Simulation summary

When 2H-zinc selenide (at 2 gigapascals) is calculated with PBEsol, the stiffness matrix element C33 is 135.3 GPa, the stiffness matrix element C44 is 22.88 GPa, the Poisson's ratio (Hill) is 0.334, the longitudinal acoustic velocity (polycrystalline average) is 4.485 km s⁻¹, the shear sound speed (polycrystalline) is 2.242 km s⁻¹ and the Debye temperature (elastic) is 268.1 K. In experiments on ZnSe (F-43m) at ambient pressure, the longitudinal speed of sound is 4.37 km/s, the transverse speed of sound is 2.46 km/s and the Debye temperature is 273 K (from elastic constants, from measured elastic constants). In experiments on ZnSe (sphalerite, F-43m) at ambient pressure, the Poisson's ratio is 0.28 (CVD material).
We ran HISS on ε-Ag3Sn (Pmmn) and found that its calculated band-gap energy is 0.00 eV. Experimentally, Ag3Sn (Pmmn) has a band gap of 0 eV (a metal, no gap).
When Ga2Al2N3As (Cmm2) is calculated with PBEsol (remark: without LO-TO splitting), the highest-frequency Γ mode without LO–TO splitting is 571 1/cm.
When AcCuOTe (P4/nmm) (+2% (001) biaxial strain) is calculated with PBEsol, the lowest zone-centre optic mode frequency (negative when imaginary) is -30.70 1/cm.
When Cd2HgSeTe2 (Cm) (shear strain of +1.12% between the [001] and [010] directions) is calculated with MN15-L, the calculated band-gap energy is 0.44 eV.
When LaCoSi3 (I4mm) is calculated with PET-OMat-S (machine-learned potential), the volume is 16.9 Å^3/atom.
When Rb2TeS2 (Cmc21) (+2% (001) biaxial strain) is calculated with r2SCAN, the E(ε) − E(0) is 3.189 meV/atom and the mean in-plane stress σ∥ (positive = tensile) is 0.746 GPa.
When CdMgZnS3 (Cc) is calculated with PBEsol, the calculated band-gap energy is 2.01 eV.
When Al3AsSb2 (I-4m2) (-1.2% biaxial strain in the (001) plane) is calculated with PET-OMAD-S+D3(BJ) (machine-learned potential), the E(ε) − E(0) is 1.985 meV/atom and the mean in-plane stress σ∥ (positive = tensile) is -1.011 GPa.
When InGa2N2As (P3m1) (+3.6% (10-10) biaxial strain) is calculated with PBEsol, the lowest zone-centre optic mode frequency (negative when imaginary) is 59.63 1/cm.
When RbTlBa2Cl6 (R3) is calculated with PBEsol, the stiffness matrix element C13 is 14.65 GPa, the stiffness matrix element C33 is 17.08 GPa, the stiffness matrix element C44 is 6.18 GPa, the Poisson's ratio (Hill) is 0.373, the longitudinal acoustic velocity (polycrystalline average) is 2.655 km s⁻¹ and the shear sound speed (polycrystalline) is 1.196 km s⁻¹.
When W2B3 (Imm2) is calculated with PBEsol, the lowest zone-centre optic mode frequency (negative when imaginary) is 146.4 1/cm.